{"formula": "hexagonal Ni3Sn", "xc": "HSE06", "calculated bandgap energy [eV]": 0.00, "expt.": "band gap 0 eV (a metal, no gap)"}